Computed values

TlHgCl3 [Pnma] was studied in BLYP (remark: it relaxed far from the starting structure), where its a equals 10.805 angstrom, its b lattice parameter equals 4.735 angstrom and its c-axis lattice parameter equals 15.195 angstrom. As measured, it has a = 9.16, b = 4.355, c = 14.04 Å (powder X-ray diffraction, on the paper's own axes).

α-SnS [Pnma] was studied in revPBE, where its a equals 11.787 angstrom, its b lattice parameter equals 4.028 angstrom and its c-axis lattice parameter equals 4.626 angstrom. Experiment gives SnS (Pnma) a = 3.98, b = 4.33, c = 11.18 Å (orthorhombic layered, on the paper's own axes).

Hg₃Bi₂S₂Cl₈ [C2/m] was studied in r2SCAN+D4, where its a equals 13.042 angstrom, its b lattice parameter equals 7.442 angstrom, its c-axis lattice parameter equals 9.318 angstrom and its angle between the a and c axes equals 117.16 degrees. In the lab, it shows a = 12.938, b = 7.383, c = 9.261 Å (on the paper's own axes).

hcp Sc [P63/mmc] was studied in AM05, where its a equals 3.285 angstrom and its c-axis lattice parameter equals 5.102 angstrom. Measurements on Sc (P63/mmc) find a = 3.308, c = 5.265 Å (hexagonal).

BaSrTi2O6 [Fm-3m] was studied in optB88-vdW, where its a equals 7.931 angstrom.

Ir₂Ho [Fd3̄m] was studied in HSEsol, where its a equals 7.434 angstrom. When it is measured, a = 7.49 Å (C15 Cu2Mg type).

Within HSE06+D3, K₂Mo₃O₁₀ (dipotassium trimolybdate) [C2/c] is found to have an a of 13.951 angstrom, a b lattice parameter of 7.844 angstrom, a c-axis lattice parameter of 8.747 angstrom and an angle between the a and c axes of 99.42 degrees.

NaLuS₂ (sodium lutetium sulfide) [R3̄m] was studied in rev-vdW-DF2, where its a equals 3.877 angstrom and its c-axis lattice parameter equals 19.778 angstrom. When it is measured, a = 3.891 Å (X-ray diffraction).

Within PBE, α-Cr₂Zr is found to have an a of 7.136 angstrom. In the lab, it shows a = 7.215 Å (diffraction).

covellite copper(II) sulphide [P6₃/mmc] was studied in r2SCAN, where its a equals 3.771 angstrom and its c-axis lattice parameter equals 16.340 angstrom. When CuS (P63/mmc) is measured, a = 3.76, c = 16.2 Å (covellite).

Within optB88-vdW, rock-salt calcium monotelluride is found to have an a of 6.356 angstrom. Measurements on it find a = 6.35 Å (NaCl type, 298 K).

In₂La₂BaS₇ [Pbam] was studied in r2SCAN, where its a equals 11.701 angstrom, its b lattice parameter equals 12.516 angstrom and its c-axis lattice parameter equals 4.096 angstrom.

B20 rhenium monosilicide was studied in RPBE, where its a equals 4.817 angstrom. Experiment gives it a = 4.774 Å.

Within r2SCAN+D4, calcite-type vanadium(III) borate is found to have an a of 4.612 angstrom and a c-axis lattice parameter of 14.468 angstrom. As measured, it has a = 4.573, c = 14.32 Å (diffraction).

Within BLYP, MoAg₂I₄O₁₄ [C2/c] is found to have an a of 13.204 angstrom, a b lattice parameter of 6.067 angstrom, a c-axis lattice parameter of 18.267 angstrom and an angle between the a and c axes of 97.51 degrees.

ulexite (NaCaB₅O₆(OH)₆·5H₂O) was studied in r2SCANh, where its a equals 6.603 angstrom, its b lattice parameter equals 8.739 angstrom, its c-axis lattice parameter equals 12.747 angstrom, its unit cell angle ∠(b, c) equals 105.22 degrees, its angle between the a and c axes equals 90.38 degrees and its unit cell angle ∠(a, b) equals 108.94 degrees.

TlPbI3 [Cmcm] was studied in SCAN, where its a equals 4.634 angstrom, its b lattice parameter equals 15.124 angstrom and its c-axis lattice parameter equals 11.855 angstrom. Experiment gives it a = 4.625, b = 14.885, c = 11.857 Å (diffraction, on the paper's own axes).

marcasite ruthenium diphosphide was studied in optB86b-vdW, where its a equals 5.133 angstrom, its b lattice parameter equals 5.909 angstrom and its c-axis lattice parameter equals 2.889 angstrom. As measured, it has a = 5.117, b = 5.891, c = 2.871 Å (diffraction, on the paper's own axes).

C14 Os₂Sc was studied in HSE06+D3, where its a equals 5.091 angstrom and its c-axis lattice parameter equals 8.485 angstrom. As measured, it has a = 5.179, c = 8.484 Å (C14).

langasite-type calcium tantalum gallium silicate was studied in r2SCAN+D3, where its a equals 8.068 angstrom and its c-axis lattice parameter equals 4.967 angstrom. In the lab, it shows a = 8.098, c = 4.977 Å (single crystal, 100 K, single-crystal X-ray diffraction).

Within AM05, alpha-GeTe [R3m] is found to have an a of 4.164 angstrom and a c-axis lattice parameter of 10.539 angstrom. Experiment gives it a = 4.164, c = 10.69 Å (rhombohedral, 298 K, hexagonal axes).

Tl₆SeI₄ (thallium selenide iodide) [P4/mnc] was studied in r2SCAN+D3, where its a equals 9.186 angstrom and its c-axis lattice parameter equals 9.747 angstrom. Experiment gives it a = 9.178, c = 9.675 Å (diffraction).

spinel V₂FeO₄ was studied in optB86b-vdW, where its a equals 8.355 angstrom. In experiments on V2FeO4 (Fd-3m), a = 8.455 Å (spinel).

Within PBEsol, Sr₂YNbO₆ (strontium yttrium niobate) [P2₁/c] is found to have an a of 5.768 angstrom, a b lattice parameter of 5.862 angstrom, a c-axis lattice parameter of 10.002 angstrom and an angle between the a and c axes of 124.98 degrees.